Simulation summary

When tetragonal hafnium zirconium oxide Hf₃ZrO₈ in I4̄2m, no. 121 is calculated with DFT-HSE06, the calculated max. energy gap near EF is 6.134 eV and the calculated gap between the highest occupied and lowest unoccupied levels is 6.134 eV.

When a neutral C vacancy (site 2 of 4) in SnSi3C4 in P3m1 (32-atom cell) is calculated with DFT (LDA), the calculated max. energy gap near EF is 0.541 eV and the calculated gap between the highest occupied and lowest unoccupied levels is 0.000 eV.

When a neutral Al vacancy (site 2 of 4) in InAlP2 in R3m (48-atom cell) is calculated with HSEsol (remark: doubtful: the moment doesn't fit the electron count, so bands are partly filled on this k-mesh), the calculated max. energy gap near EF is 1.042 eV, the calculated gap between the highest occupied and lowest unoccupied levels is 0.000 eV, the net spin magnetic moment per cell is 2.532 μ_B and the largest on-site spin moment is 0.340 μ_B. When In0.5Al0.5P (zincblende random alloy, F-43m) is measured, the smallest direct gap is 2.6 eV (film, low-temperature optical absorption).

We ran DFT-PBE on a neutral N vacancy (site 1 of 2) in β-Si3N4 in P63/m (28-atom cell) and found that its calculated max. energy gap near EF is 2.244 eV and its calculated gap between the highest occupied and lowest unoccupied levels is 0.000 eV. As measured, undoped Si3N4 (amorphous) has a band gap of 5.0 eV (stoichiometric).

When S_Se (next to 3 Cd and 1 Mn) in monoclinic cadmium manganese selenide CdMnSe₂ in Cm, no. 8 (sublattice concentration 1/16) is calculated with DFT-r2SCAN, the calculated max. energy gap near EF is 1.441 eV and the calculated gap between the highest occupied and lowest unoccupied levels is 1.441 eV.

When N substituting for O (site 5 of 6) in SnSiO4 in P2 (4.17% N) is calculated with RPBE, the calculated max. energy gap near EF is 1.597 eV and the calculated gap between the highest occupied and lowest unoccupied levels is 0.916 eV.

When WMo3S8 in Pmm2 is calculated with DFT-PBE, the calculated max. energy gap near EF is 0.796 eV and the calculated gap between the highest occupied and lowest unoccupied levels is 0.796 eV.

When V_Cs× (site 1 of 4) in trigonal WCs₄SeO₆ in P3, no. 143 (36-site supercell) is calculated with DFT-PBE, the calculated max. energy gap near EF is 2.430 eV and the calculated gap between the highest occupied and lowest unoccupied levels is 0.000 eV.

When Ce substituting for Si (site 1 of 2) in GeSi2N4 in P21/m (1 in 8) is calculated with DFT-PBEsol, the calculated max. energy gap near EF is 1.539 eV and the calculated gap between the highest occupied and lowest unoccupied levels is 1.539 eV.

We ran DFT-HSE06 on trigonal GeSi₃ in P3m1, no. 156 and found that its calculated max. energy gap near EF is 0.917 eV and its calculated gap between the highest occupied and lowest unoccupied levels is 0.917 eV.

When TaNbO5 in Pm is calculated with DFT-PBEsol, the calculated max. energy gap near EF is 1.828 eV and the calculated gap between the highest occupied and lowest unoccupied levels is 1.828 eV.

When Si_Ge× (site 1 of 5) in monoclinic SiGe₅N₈ in Pm, no. 6 (42-site supercell) is calculated with optB86b-vdW, the calculated max. energy gap near EF is 2.321 eV and the calculated gap between the highest occupied and lowest unoccupied levels is 2.321 eV.

When InGa4N5 in I-4 is calculated with SCAN, the calculated max. energy gap near EF is 1.441 eV and the calculated gap between the highest occupied and lowest unoccupied levels is 1.441 eV. In experiments on InGa4N5 (alloy, P63mc), the band gap is 2.58 eV (film, 51 nm, band-edge photoluminescence peak).

We ran DFT-PBEsol on Oᵢ× in orthorhombic hafnium zirconate in Cmmm, no. 65 (24-site supercell) and found that its calculated max. energy gap near EF is 3.594 eV and its calculated gap between the highest occupied and lowest unoccupied levels is 3.594 eV.

When monoclinic K₅Cl₄I in C2/m, no. 12 is calculated with DFT-r2SCAN, the calculated max. energy gap near EF is 4.161 eV and the calculated gap between the highest occupied and lowest unoccupied levels is 4.161 eV.

When Hᵢ× in monoclinic gallium aluminum nitride GaAl₅N₆ in Cm, no. 8 (36-site supercell) is calculated with DFT-PBEsol, the calculated max. energy gap near EF is 2.512 eV and the calculated gap between the highest occupied and lowest unoccupied levels is 0.000 eV.

When S_W× (next to 5 S and 1 Se) in a sheet of MoW₂S₅Se (27-site supercell) is calculated with r²SCAN+D3(BJ) (remark: doubtful), the calculated max. energy gap near EF is 0.451 eV.

We ran DFT-r2SCAN on Ag_Cu in triclinic copper manganese oxide CuMnO₂ in P1̄, no. 2 (sublattice concentration 1/8) and found that its calculated max. energy gap near EF is 0.782 eV and its calculated gap between the highest occupied and lowest unoccupied levels is 0.782 eV.

When a free-standing 2D crystal of Sb₄Se₃Te₃ is calculated with DFT-HSE06, the calculated max. energy gap near EF is 0.949 eV and the calculated gap between the highest occupied and lowest unoccupied levels is 0.949 eV.

We ran RPBE on Cl substituting for O (site 2 of 4) in Mg7ZnO8 in Cmmm (1 in 16) and found that its calculated max. energy gap near EF is 3.577 eV and its calculated gap between the highest occupied and lowest unoccupied levels is 0.000 eV.

We ran DFT-PBEsol on orthorhombic rubidium gold selenide RbAuSe in Cmcm, no. 63 (with +1.6% equibiaxial strain applied parallel to (100)) and found that its calculated max. energy gap near EF is 1.644 eV and its calculated gap between the highest occupied and lowest unoccupied levels is 1.644 eV.

When Sr_Na (14-fold site) in monoclinic sodium lithium carbide NaLiC₂ in C2, no. 5 (sublattice concentration 1/6) is calculated with DFT-PBE, the calculated max. energy gap near EF is 2.792 eV and the calculated gap between the highest occupied and lowest unoccupied levels is 0.000 eV.

When Be substituting for Ga (next to 3 As and 1 P) in Ga3PAs2 in P3m1 (1 in 12) is calculated with DFT-PBE, the calculated max. energy gap near EF is 0.744 eV and the calculated gap between the highest occupied and lowest unoccupied levels is 0.000 eV.

When orthorhombic red copper oxide in Cmme, no. 67 (with +2.4% equibiaxial strain applied parallel to (110)) is calculated with WC, the calculated max. energy gap near EF is 0.347 eV and the calculated gap between the highest occupied and lowest unoccupied levels is 0.347 eV. Measurements on unstrained Cu2O (phase not stated) find a band gap of 2.1 eV (298 K, from conductivity slope or optical absorption edge, not stated which).